HSE12s run on HgZnSe2 [R3m] finished: volume = 26.2 Å³ per atom
GGA-PBEsol run on YVS4 [I41/amd] finished: volume = 23.3 Å³ per atom
vdW-DF3-opt1 run on SrMgSi [P42/mmc] finished: volume = 29.3 Å³ per atom
SevenNet-0 (machine-learned potential) run on PrFeSi [P4/nmm] finished: volume = 19.7 Å³ per atom
AM05 run on CaIrSn [P4/nmm], at a pressure of 4.5 GPa finished: volume = 21.4 Å³ per atom
mBEEF run on Mo2Si [I4/mcm] finished: volume = 14.2 Å³ per atom
r²SCAN run on Mg2CdO3 [P-3m1], -1.6% (10-10) biaxial strain finished: volume = 10.3 Å³ per atom
r²SCAN run on Sc4SnO8 [C2/m] finished: volume = 12.7 Å³ per atom
GGA-PBEsol run on Mg6In2O [P4/mmm] finished: volume = 19.0 Å³ per atom
PET-OMat-S (machine-learned potential) run on Sn7C3 [Imm2] finished: volume = 23.4 Å³ per atom
HSE run on Heusler MnCo2Si, +1.5% (110) biaxial strain finished: volume = 11.2 Å³ per atom [lab value: unstrained MnCo2Si (Fm-3m): volume 11.09 Å³/atom (diffraction)]
HISS run on Cu4Si [I4/m], +1.5% [001] uniaxial strain finished: volume = 12.0 Å³ per atom